At the r2SCAN+rVV10 level, 1T-VSe2 [P-3m1] shows a spin moment of V of 1.23 μB.
At the DFT-r2SCAN level, farringtonite Mg3(PO4)2 [P21/c] shows a formation energy of -2.83 eV per atom. Measurements on it find a formation enthalpy of -3780 kJ/mol (powder, 298 K, tabulated thermochemical value).